First-principles data

- PbGeSi10 (Cm): PET-OMat-S (machine-learned potential) lowest zone-center optical phonon frequency (negative if imaginary) 51.23 cm-1
- WMoS2Se2, 2D sheet, biaxial strain ε∥ = +1.5%: Stillinger-Weber (force field) (remark: without LO-TO splitting) highest Γ-point phonon frequency 466 cm-1
- Sb2Te3, sheet, +3% biaxial strain in its plane: PBEsol (remark: without LO-TO splitting) highest Γ-point phonon frequency 166 cm-1
- InGaS3 (R3c): PBE atomic volume 20.8 Å³/atom
- ScBi2FeO6 (R3, no. 146), -2.4% biaxial strain parallel to (0001): PBEsol magnetization M 0.50 μB/atom
- Ca3SnSe4 (Pmmm): r2SCAN mass density 4.317 g cm⁻³, average nearest-neighbor distance ⟨dNN⟩ 2.974 angstrom, a-axis lattice constant 4.216 angstrom, b-axis lattice constant 5.977 angstrom, c-axis lattice parameter 8.467 angstrom, mean Sn-site bond distance (CN = 6) 3.009 angstrom
- HfZrO4 (P-4m2), +3% uniaxial strain along [001]: PBE strain energy Es 6.766 meV per atom, σ_uniaxial (tensile > 0) 6.386 GPa
- SbInS2Te (Imm2, no. 44): optB86b-vdW computed min. direct gap 0.255 eV
- alpha-NiS (P63/mmc): LDA atomic volume 12.5 Å³/atom [observed: volume = 13.60 Å³/atom (diffraction)]
- Sn2Pb2Se3Te (P4/mmm, no. 123): LDA (remark: without LO-TO splitting) highest Γ-point phonon frequency 112 cm-1
- Li2O (Fm-3m), +2% biaxial strain in the (111) plane, other dimensions held: rigid-ion Morse (force field) (remark: without LO-TO splitting) highest Γ-point phonon frequency 520 cm-1 [observed: unstrained Li2O (antifluorite, Fm-3m): highest zone-centre phonon = 520 cm⁻¹ (powder, Raman spectroscopy)]
- AuNiPdSn (P3m1, no. 156): r2SCAN avg. Fermi velocity vF 4.326 10⁵ m/s
- CuPd2AuSn2 (P-3m1, no. 164), 7.5 GPa: r2SCAN (V − V0)/V0 -5.001 %
- Be2ZnF6 (C222, no. 21), +0.8% biaxial strain parallel to (001): r2SCAN a-axis lattice constant 5.040 angstrom, b-axis lattice constant 9.435 angstrom, c-axis lattice parameter 5.646 angstrom, mass density 2.442 g cm⁻³, average nearest-neighbor distance ⟨dNN⟩ 1.585 angstrom, minimum first-shell distance around Be 1.544 angstrom
- WMo3S8 (Pmm2, no. 25): GLLB-SC computed min. direct gap 1.891 eV
- ZnSnO3 (R3m, no. 160): LDA atomic volume 11.3 Å³/atom